compound & space group & system & theory & remark & volume [Å³/atom] & lab value \\
\hline
tetragonal Y$_3$LiAl$_2$ & P4/mmm & - & DFT-PBEsol & - & 23.4 & - \\
InGaAl₂N₄ & No. 160 & - & SCAN+rVV10 & - & 11.8 & - \\
trigonal Mo$_3$S$_4$Se$_2$ & P3m1 & - & rVV10 & - & 19.2 & - \\
rhombohedral MgCdPd$_3$Si & R3m & uniaxially strained by +1.6% along [1-100] & vdW-DF3-opt2 & - & 16.4 & - \\
trigonal CdHgSSe & P3m1 & - & DFT-r2SCAN & - & 27.4 & - \\
LuNbO4 & Pban & - & Hartree-Fock & - & 12.1 & - \\
trigonal Be$_3$PbS$_3$Se & P3m1 & - & DFT-HSE06 & - & 18.8 & - \\
orthorhombic K$_2$NaLiSSe & Pmm2 & biaxially strained by +1% in the (100) plane & PET-MAD-S 1.6+D3(BJ) (machine-learned potential) & - & 24.8 & - \\
hexagonal MgCo$_6$P$_4$ & P-6m2 & - & r²SCAN+rVV10 & - & 11.0 & volume 11.62 Å³/atom (diffraction) \\
tetragonal BeZnTe$_2$ & P-4m2 & uniaxially strained by +0.75% along [001] & PET-OMAD-S (machine-learned potential) & - & 25.0 & - \\
tetragonal BaPb$_3$Sb$_2$O & I4mm & - & r²SCAN0+SOC & - & 29.9 & - \\
orthorhombic AcLuTe$_3$ & Cmcm & - & DFT-r2SCAN & - & 34.6 & - \\
rhombohedral Au$_2$AgZn$_4$ & R-3m & - & DFT-PBEsol & - & 16.3 & - \\
orthorhombic Fr$_2$TlIn$_3$Cl$_6$ & Amm2 & - & r²SCAN+SOC & doubtful: the cells may differ in a second way, such as a distortion that only some of them made, so their differences needn't come from the stated change & 37.4 & - \\
Li2PbGeSe2S2 & Fmm2 & - & PET-OMAD-S (machine-learned potential) & - & 21.5 & - \\
monoclinic NaGaSe$_2$S & Cm & - & PET-OMAD-S (machine-learned potential) & - & 23.2 & - \\